DFT results

Within BLYP, CuBa2TeO6 (No. 12) (remark: it relaxed far from the starting structure; the highest of several in any direction) is found to have a LO phonon frequency at Γ of 621 cm⁻¹.

Within r²SCANh, YNaTe4O10 (No. 133) is found to have an enthalpy of formation of -1.7 eV/atom.

Within HSE06, In3Ce (No. 221) is found to have an enthalpy of formation of -0.6 eV/atom. Experiment gives it a formation enthalpy of -47.88 kcal/mol (AuCu3 type, 298 K, DTA).

Within HSEsol, zinc-blende AlAs (F-43m) is found to have a calculated smallest direct band-gap energy Eg,dir of 2.90 eV. When it is measured, the smallest direct gap is 3.13 eV (Γ point).

filled skutterudite Ru4LaSb12 was studied in BEEF-vdW, where its G (polycrystalline average) equals 46.8 GPa, its Young's modulus of a randomly oriented polycrystal equals 119 GPa, its effective isotropic Poisson ratio equals 0.271, its elastic tensor component C11 equals 175 GPa, its elastic tensor component C12 equals 42.6 GPa and its elastic tensor component C13 equals 42.6 GPa. Experiment gives Ru4LaSb12 (Im-3) a C11 of 167.6 GPa (single crystal, 77 K, ultrasound).

L12 Rh3Hf was studied in MS2, where its a equals 3.893 Å. Experimentally, Rh3Hf (Pm-3m) has a = 3.916 Å (Cu3Au type).

Within r²SCANh, Ti4CdCu3O12 (No. 204) is found to have a calculated band gap of 2.6 eV.

Heusler Mn2VGa (Fm-3m) was studied in r²SCAN, where its E_coh equals 3.80 eV/atom.

C15 HfV2 (Fd-3m) was studied in MACE-MPA-0 (a learned potential that was trained on PBE), at its own relaxed structure and not DFT's, where its average volume per atom equals 16 Å^3/atom. When it is measured, the volume is 16.54 Å³/atom (diffraction).

Within r²SCANh, Na3As-type Na3Sb is found to have an a of 5.328 Å and a c of 9.473 Å. Measurements on it find a = 5.36, c = 9.5 Å (α, hexagonal).

Within HSE06, nine-layer rhombohedral RuBaO3 is found to have a net spin moment of 0.1 μB per atom. In experiments on RuBaO3 (3C cubic perovskite, Pm-3m), the saturation moment per atom is 0.16 μB.

Within revPBE+D3, diamond (C) (remark: without LO-TO splitting) is found to have an ω_max(Γ) of 1314 cm⁻¹. Experiment gives it a highest zone-centre phonon of 1332 cm⁻¹ (diamond, single crystal, Raman).

Within vdW-DF2, In2SrAs2 (No. 194) is found to have a calculated band gap of 0.0 eV.

Pb3(B3O7)(NO3) (Pnma) (on the HSE06 structure) was studied in HSE06 with spin-orbit coupling, where its calculated band gap equals 4.3 eV.

Within r²SCAN, Heusler Mn2VAl (Fm-3m) is found to have an enthalpy of formation of -0.4 eV/atom.

h-InYO3 was studied in PBE0, where its calculated band gap equals 4.3 eV. As measured, InYO3 (P63cm) has a band gap of 3.8 eV (powder, diffuse reflectance edge).